[rev-vdW-DF2] PbSi5C3Ge3 [P3m1], at 4 GPa (remark: doubtful): mean density of states in a window of roughly ±0.4 eV centred on EF = 0.278 states/eV per atom
[PBEsol] In6P2AsSb3 [Pmm2, No. 25]: wavenumber of the lowest-lying optical phonon at the Brillouin zone centre (negative if imaginary) = 30.76 cm-1
[PBEsol] InGaAlP3 [P3m1, No. 156], under biaxial strain of +1% in the (0001) plane: mean atomic volume = 22.2 Å³ per atom
[LDA] wurtzite InAs [P6_3mc, No. 186] (remark: doubtful): Hill-averaged shear modulus GH = 26.20 GPa, VRH-averaged elastic modulus E = 68.72 GPa, C11 = 97.71 GPa, C12 = 49.19 GPa, C13 = 33.66 GPa, C33 = 118.7 GPa; vs measured: InAs (F-43m): shear modulus 29.5 GPa (isotropic average of measured elastic constants), Young's modulus 74 GPa
[SevenNet-l3i5 (machine-learned potential)] NaMgNdHg [F-43m], -2% uniaxial strain along [001] (remark: not the ground state): mean atomic volume = 27.1 Å³ per atom
[PBEsol] TiNbS4 [Cmmm]: ρ = 3.848 g/cm³, average nearest-neighbour interatomic distance = 2.378 Å, lattice parameter a = 8.307 Å, cell parameter along the b axis = 8.423 Å, unit-cell parameter c = 3.319 Å, shortest Nb–X distance (X any atom) = 2.404 Å
[SevenNet-l3i5 (machine-learned potential)] B2 ScRu [Pm-3m, No. 221]: mean atomic volume = 16.6 Å³ per atom; vs measured: volume 16.43 Å³/atom (diffraction)
[MACE-MPA-0 (machine-learned potential)] SnSi7 [P-43m], -1% biaxial strain in the (001) plane: strain-induced change in total energy = 1.684 meV atom⁻¹, half-trace of the in-plane stress tensor (compression negative) = -1.209 GPa
[r²SCAN] Gd3CeO4 [Amm2, No. 38], P = 15 GPa: N(EF) = 0.630 states/eV per atom, spin polarization near EF = 71.87 %, largest on-site spin moment = 6.980 Bohr magnetons
[PBE] Li2FeP2Se6 [P312, No. 149]: magnetic moment = 0.36 μB per atom
[GW (G0W0@PBE)] MgS [Fm-3m], on the lattice of MgSe: theoretical smallest direct gap = 4.019 eV
[SCAN] K2WAgI6 [Fm-3m, No. 225]: mean density of states in a window of roughly ±0.2 eV centred on EF = 1.082 states/eV per atom
[LDA] TiCl2, free-standing 2D crystal: mean density of states in a window of roughly ±0.2 eV centred on EF = 0.595 states/eV per atom
[PBE] ordered Hf0.25Zr0.75S2 [Amm2, No. 38] (remark: doubtful: it includes the strain energy of another functional's geometry): formation energy from the elements = -1.35 eV atom⁻¹
[PBE] Mo4MnFeB4 [P4/m]: magnetic moment = 0.41 μB per atom
[r²SCAN] CoNiSi [F-43m, No. 216], keeping the PtNiSi lattice: N(EF) = 1.159 states/eV per atom, average electron speed at the Fermi level = 3.023 10⁵ m/s, spin polarization near EF = -62.28 %, largest on-site spin moment = 1.932 Bohr magnetons
[PBEsol] Ba5Bi3 [P6_3/mcm, No. 193]: formation energy from the elements = -0.91 eV atom⁻¹
[PBEsol] HfSn3O6 [P4/mmm]: average electron effective mass = 0.25 mₑ
[PW91] ordered Ta0.5Nb0.5N [Pmm2, No. 25]: mean density of states in a window of roughly ±0.2 eV centred on EF = 0.060 states/eV per atom
[HSEsol] ordered SrZr0.5Ti0.5O3 [Fm-3m, No. 225], keeping the Ba2ZrTiO6 lattice: theoretical bandgap energy = 3.66 eV
[MACE-MPA-0 (machine-learned potential)] HgMg2SSe2 [Imm2, No. 44]: formation energy from the elements = -0.91 eV atom⁻¹
[r²SCAN+rVV10] ZnSnO2 [P4mm, No. 99] (remark: doubtful): direction-averaged hole mass mh (harmonic mean) = 1.012 mₑ
[revTPSS] KTiHf2O6 [Amm2, No. 38]: mean atomic volume = 13.7 Å³ per atom
[MACE-MPA-0 (machine-learned potential)] Zn4ReGa [F-43m, No. 216]: wavenumber of the lowest-lying optical phonon at the Brillouin zone centre (negative if imaginary) = -59.79 cm-1
[SevenNet-l3i5 (machine-learned potential)] ordered AgIn0.5Ga0.5Te2 [Aem2, No. 39]: B0 = 36 GPa
[PBE] bcc Ni: mean density of states in a window of roughly ±0.2 eV centred on EF = 1.628 states/eV per atom, average electron speed at the Fermi level = 2.703 10⁵ m/s, spin polarization near EF = -69.13 %, largest on-site spin moment = 0.613 Bohr magnetons; vs measured: Ni (fcc, Fm-3m): ordered moment 0.6 μB (for Ni, 0 K, neutron diffraction)
[PET-OMat-S (machine-learned potential)] ordered In0.5Ga0.5N [P3m1, No. 156], under biaxial strain of +1% in the (0001) plane: wavenumber of the lowest-lying optical phonon at the Brillouin zone centre (negative if imaginary) = 112.4 cm-1
[PBEsol] ordered Na0.25Li1.75O [Cm, No. 8]: mean atomic volume = 8.9 Å³ per atom
[PET-OMat-S (machine-learned potential)] Mo2ZrCN2 [I4/mmm, No. 139] (remark: without LO-TO splitting): highest phonon wavenumber at q = 0 (without LO–TO splitting) = 689 cm-1
[GW (G0W0@PBE)] B4 ZnO: theoretical bandgap energy = 2.02 eV; vs measured: band gap 3.2 eV (300 K)
[rev-vdW-DF2] ordered PbGeS0.5Se3.5 [Cm, No. 8]: formation energy from the elements = -0.19 eV atom⁻¹
[Stillinger-Weber (force field)] ordered W0.5Mo0.5Te2, free-standing 2D crystal, ε_biax = +2.4% in plane: strain-induced change in total energy = 13.28 meV atom⁻¹, average in-plane stress σ2D (+ tensile, − compressive) = 2.291 N/m